Simulation summary

Neutral interstitial arsenic (As<sub>i</sub>) in B<sub>3</sub>Al<sub>3</sub>P<sub>5</sub>As (#25) (24-atom cell, chemical potentials of the pure elements) was studied in optB88-vdW (remark: doubtful: it includes the strain energy of another functional's geometry), where its energy of formation equals 3.7 eV.
Within GGA-PBEsol, hexagonal zinc sulfide (10-10) (6.6 Å thick layer) is found to have a computed band gap of 2.4 eV. In experiments on bulk ZnS (2H, P63mc), the band gap is 3.91 eV (2 K, gap at Gamma).
Hg<sub>2</sub>MgS<sub>2</sub>Se (100) (#119) (6.3 Å thick layer) was studied in PET-MAD-S 1.6 (machine-learned potential), where its surface energy σ equals 0.4 J m-2.
A thin (111)-oriented layer of MnPt<sub>3</sub> (~9 Å thick) was studied in GGA-PBEsol, where its magnetic moment equals 1.1 μB/atom.
Within PET-MAD-S 1.6 (machine-learned potential), niobium phosphide (110) (#109) (3.5 Å thick layer) is found to have a surface energy σ of 2.2 J m-2.
SnBi (100) (#119) (15.5 Å thick layer) was studied in LDA, where its density of states N(E) averaged over approximately E<sub>F</sub> ± 0.2 eV equals 0.497 states/eV per atom.
Within LDA, a nanosheet of VSnSe<sub>4</sub> is found to have a computed band gap of 0.0 eV.
PdNi<sub>3</sub> (110) (#47) (8.3 Å thick layer) was studied in GGA-PBEsol, where its avg. NN distance r<sub>NN</sub> equals 2.441 angstrom, its slab thickness d between the centres of the outermost atoms equals 6.417 angstrom and its shortest interatomic distance d<sub>min</sub> equals 2.385 angstrom.
In<sub>2</sub>B (#58) was studied in PBE+D4, where its density of states N(E) averaged over approximately E<sub>F</sub> ± 0.2 eV equals 0.326 states/eV per atom.
The (100) surface of NaMnP (P4/nmm) (9.4 Å film) was studied in SevenNet-l3i5 (machine-learned potential), where its surface energy σ equals 0.8 J m-2.
Tungsten incorporated on the molybdenum sublattice (W<sub>Mo</sub>) in TaNbMo<sub>2</sub>Al<sub>12</sub> (#47) (1 in every 4 substituted) was studied in r²SCAN, where its ΔE<sub>sub</sub> equals 0.5 eV.
hcp lead (10-10) (9.0 Å thick layer) was studied in LDA, where its work function Φ equals 3.8 eV. Measurements on Pb (phase not stated) find a work function of 4.25 eV (polycrystal or average over low-index faces).
Within PBEsol+D3(BJ), CaZn<sub>3</sub>O<sub>4</sub> (010) (#38) (11.8 Å thick layer) is found to have an ionisation energy of 5.3 eV.
Within r²SCAN, karrooite (magnesium dititanate) is found to have a volume of 11 Å3/atom. When MgTi2O5 (Cmcm) is measured, the volume is 11.37 Å³/atom (diffraction).
A thin (100)-oriented layer of iridium oxide (~9 Å thick) was studied in r2SCAN+SOC, where its density of states N(E) averaged over approximately E<sub>F</sub> ± 0.2 eV equals 0.605 states/eV per atom.
Within GGA-PBEsol, the (110) surface of zinc-blende GaP (F-43m) (5.8 Å film) is found to have an E<sub>vac</sub> − E<sub>CBM</sub> of 5.1 eV. Experimentally, it has an electron affinity of 3.74 eV ((110) face, photoemission ionisation energy less the band gap).